Computed values

vdW-DF-cx predicts that a two-dimensional (2D) nanosheet of tin iodide SnI2 has a calculated minimum direct band gap of 2.590 eV. RPBE gives CuAu-ordered AlGaN2 [P-4m2] a calculated minimum direct band gap of 2.698 eV. vdW-DF-cx gives monoclinic copper indium aluminum oxide Cu2InAlO4 [C2/m] (sheared by +4.5% between the [001] and [010] axes) a calculated minimum direct band gap of 1.177 eV. HSE06@PBE gives orthorhombic GaBO2S [Ima2] a calculated minimum direct band gap of 3.385 eV. PBE predicts that orthorhombic indium gallium aluminum phosphide In2GaAl4P7 [Imm2] has a calculated minimum direct band gap of 1.381 eV. Experimentally, unstrained SrTiO3 (cubic perovskite, Pm-3m) has a smallest direct gap of 3.75 eV (Γ-Γ). GW (G₀W₀@LDA) predicts that cubic SrTiO3 (sheared by +2.25% between the [110] and [001] axes) has a calculated minimum direct band gap of 3.659 eV. r2SCAN gives rhombohedral Li2GeMoO6 [R-3] (at 4 gigapascals) a calculated minimum direct band gap of 2.930 eV. HSE06 predicts that rhombohedral KLaNBr [R3m] (+1.6% isotropic strain within the (11-20) plane) has a calculated minimum direct band gap of 3.662 eV. Measurements on ZrO2 (monoclinic, P21/c) at ambient pressure find a smallest direct gap of 5.3 eV (electron energy loss spectroscopy). HSE06@PBE gives cubic ZrO2 [Fm-3m] (at 1.5 gigapascals) a calculated minimum direct band gap of 5.615 eV. GW (G₀W₀@PBE) gives tetragonal PbSi2C3 [I-4m2] a calculated minimum direct band gap of 1.815 eV. When SiC (F-43m) is measured, the smallest direct gap is 5.8 eV (3C, X5v-X1c critical point transition, assigned with band calculation, reflectivity). HSE06@PBE predicts that 3C-SiC [F-43m] has a calculated minimum direct band gap of 5.756 eV. HSE06@PBE gives a two-dimensional (2D) nanosheet of WSSe a calculated minimum direct band gap of 2.422 eV.